Computed values

gray arsenic in R$\bar{3}$m; revTPSS; a-axis lattice constant 3.775 Å; length of lattice vector c 10.420 Å [measured: a = 3.76, c = 10.548 Å (α (metallic, rhombohedral), 299 K)]
coloradoite (mercury telluride); RPBE; elastic tensor component C$_{33}$ 38.0 GPa; elastic tensor component C$_{44}$ 18.1 GPa; elastic tensor component C$_{66}$ 18.1 GPa [measured: C44 = 20.4 GPa (single crystal, 290 K)]
MgCu2-type ZrV$_{2}$; PBE+D3; speed of sound for longitudinal waves 5.06 km/s; shear wave velocity 1.50 km/s; Debye characteristic temperature 202 K [measured: Debye temperature = 219 K (Laves phase, calorimetric)]
KNbO3 in Pm-3m; revTPSS; modulus of elasticity in shear (isotropic) 118 GPa; Young's modulus (isotropic average) 292 GPa; isotropic Poisson ratio ν 0.235; elastic tensor component C$_{11}$ 405 GPa; elastic tensor component C$_{12}$ 72.9 GPa; elastic tensor component C$_{13}$ 72.9 GPa [measured: C11 = 255 GPa (cubic, high-temperature cubic phase), C12 = 80 GPa (cubic perovskite)]
monoclinic thallium gallium diselenide; BLYP (remark: it relaxed far from the starting structure); a-axis lattice constant 11.353 Å; b-axis lattice constant 11.417 Å; length of lattice vector c 16.633 Å; interaxial angle β 100.01 ° [measured: a = 10.772, b = 10.771, c = 15.636 Å (monoclinic layered, literature crystal structure, on the paper's own axes)]
Mg3Al2Si3O12 in Ia-3d; r2SCAN+D4 (remark: the highest polar mode's); TO phonon wavenumber at the Brillouin zone centre 984 cm^-1
hexagonal InGaO$_{3}$; vdW-DF2; ΔE$_{f}$ -1.82 eV/atom
alpha-sodium thioantimonate; r2SCANh; ΔE$_{f}$ -0.96 eV/atom